First-principles data

compound & symmetry & functional & result & measured \\
\hline
Ba$_2$BC$_2$N$_2$(CN) & P2$_1$/m, no. 11 & r2SCAN & calculated least direct gap 2.13 eV & - \\
Na$_2$GeO$_3$ & Cmc2$_1$, no. 36 & r2SCAN & density 3.35 g/cm³; energy above competing phases -60 meV/atom; cohesive energy 4.37 eV/atom & density 3.31 g/cm³ (orthorhombic) \\
WHBr$_2$ & Cmcm, no. 63 & r2SCAN+U+rVV10 & magnetic moment 0.0 μB per atom & - \\
EuLuCuSe$_3$ & Cmcm, no. 63 & r2SCAN+rVV10 & volume 23 Å³ per atom & - \\
CaZn$_2$N$_2$ & P$\bar{3}$m1, no. 164 & r2SCAN & formation energy -0.5 eV per atom & - \\
La2NiMnO6 & Fm-3m & r2SCAN & magnetic moment 0.5 μB per atom & La2NiMnO6 (B-site ordered monoclinic double perovskite, P21/c): saturation moment per atom 0.425 μB (ceramic, 10 K, SQUID-VSM magnetometry) \\
Na$_3$Ag$_2$V$_3$F$_{22}$ & P$\bar{1}$, no. 2 & r2SCAN+U+rVV10 & magnetic moment 0.0 μB per atom & - \\
Ti$_2$VGeB$_4$ & P3m1, no. 156 & r2SCAN & volume 10 Å³ per atom & - \\